In experiments on InBO3 (R-3c), the band gap is 5.3 eV (calcite type, powder). When calcite-type InBO3 is calculated with HSE06, the computed energy gap is 4.79 eV.

When tetragonal Ga2 Ge1 Se1 (I-42d) is calculated with optB86b-vdW, the computed energy gap is 0.17 eV.

When C5H8S2 (P21/c) is calculated with evGW0, the computed energy gap is 6.79 eV.

In the lab, Cu1 In1 S1 Se1 (alloy, I-42d) shows a band gap of 1.2 eV. We ran GW (G0W0@r2SCAN) on orthorhombic Cu1 In1 S1 Se1 (I2_12_12_1) and found that its computed energy gap is 0.39 eV.

We ran r2SCAN on CaMg3Si4O12 (C2) and found that its computed energy gap is 5.67 eV.

We ran r2SCAN on NiGaSn (F-43m) and found that its computed energy gap is 0.00 eV.

When PbAlO(BO3) (Pnma) is calculated with r2SCANh, the computed energy gap is 4.10 eV.

We ran HSE06 on CsTb2CuSe4 (Cmcm) (remark: 4f levels left out) and found that its computed energy gap is 1.75 eV.